With DFT (PBE), we obtain for intermetallic Co2Cu3 (R-3m, rhombohedral) a formation energy per atom of 0.1 eV atom⁻¹. With DFT-LDA, we obtain for a nanosheet of indium(I) bromide (Cmcm, orthorhombic) (3 monolayers) a cleavage energy E_cl of 0.4 J/m². Calculations on W2MoS3Se3 (Cm, monoclinic) with PBE+D3(BJ) yield a hole effective mass (harmonic mean over directions) of 0.749 m₀. Calculations on TiNbO4 (Imm2) with MACE-MPA-0 (machine-learned potential) yield a K_0 of 84 GPa. Calculations on a nanosheet of ZnPS3 (C2/m, monoclinic) (2 monolayers) with r²SCAN+rVV10 yield a computed smallest direct gap of 2.850 eV. With RPBE, we obtain for a (110)-oriented intermetallic LiPd2Sn surface (Fm-3m, cubic) (thickness t = 6.7 Å) a work function of 3.9 eV. With DFT (PBEsol), we obtain for the (110) surface of LaPtGe (I41md) (7.5 Å film) a work function of 3.6 eV. With HSE06 hybrid DFT, we obtain for a (001)-oriented cubic tin telluride surface (thickness t = 6.3 Å) an E_vac − E_CBM of 3.2 eV. Experimentally, SnTe (cubic, Fm-3m) has an electron affinity of 4.5 eV (298 K). With DFT (PBEsol), we obtain for a neutral Al-on-Ga antisite (Al_Ga) in indium gallium aluminum arsenide InGaAlAs3 (Imm2, orthorhombic) (vs. pure elements, 30 atoms/cell) an E_form of -0.3 eV. Calculations on ordered GeS0.5Se0.5 (Pm, monoclinic) with r²SCAN+rVV10 yield a computed max. energy gap near E_F of 1.160 eV and a computed energy gap between occupied and unoccupied states of 1.160 eV. As measured, GeS0.5Se0.5 (alloy, Pnma) has a band gap of 1.28 eV (optical absorption). Calculations on intermetallic RhCo2 (P-3m1, trigonal) with PET-OMat-S (machine-learned potential) yield a lowest ω_opt(Γ) (< 0 if imaginary) of 108.7 cm-1. Calculations on a (100)-oriented α-LiSiNO surface (thickness t = 10.5 Å) with HSE06@PBE yield a computed bandgap energy of 5.0 eV.